Crystal  Space group  Case  measured  Theory  Result
ordered In$_{0.2}$Al$_{0.8}$N  R3m  -  In0.2Al0.8N (alloy, P63mc): band gap 4.24 eV (film, along c, 300 K, spectroscopic ellipsometry)  mBJ  calculated largest gap near E$_{F}$ 2.129 eV; calculated HOMO-LUMO gap 2.129 eV
Al$_{3}$As$_{3}$GaIn$_{2}$P$_{3}$(010)  Cm  12.1 Å thick  -  WC  IP 5.11 eV